{"compound": "AgCuIn2Se2S2", "space_group": "P-4", "system": "+1.6% biaxial strain in the (100) plane", "method": "PET-MAD-S 1.6 (machine-learned potential)", "volume [Å³ per atom]": 25}
{"compound": "TaW2ReSe8", "space_group": "Pmm2", "system": "-0.8% uniaxial strain along [001]", "method": "PBE+D3(BJ)", "volume [Å³ per atom]": 20}
{"compound": "Ge₃SiSn₂", "space_group": "P3m1, trigonal", "method": "LDA", "volume [Å³ per atom]": 25}
{"compound": "cubic BaSnO3", "space_group": "Pm-3m", "system": "+0.75% uniaxial strain along [110]", "method": "rigid-ion Morse (force field)", "volume [Å³ per atom]": 14, "experiment": "unstrained BaSnO3 (Pm-3m): volume = 13.87 Å³/atom (diffraction)"}
{"compound": "CuAu-ordered AlAs₂Ga", "method": "GFN1-xTB (tight binding)", "volume [Å³ per atom]": 23}
{"compound": "Sr2BiNbO6", "space_group": "P4/mmm", "method": "LAK", "volume [Å³ per atom]": 16}
{"compound": "NiAs-type BaO", "space_group": "P63/mmc", "system": "+0.5% biaxial strain in the (0001) plane", "method": "PBE+SOC", "volume [Å³ per atom]": 21}
{"compound": "L10 CuNi", "system": "(001) plane strained biaxially by -0.8%", "method": "r2SCAN", "volume [Å³ per atom]": 11}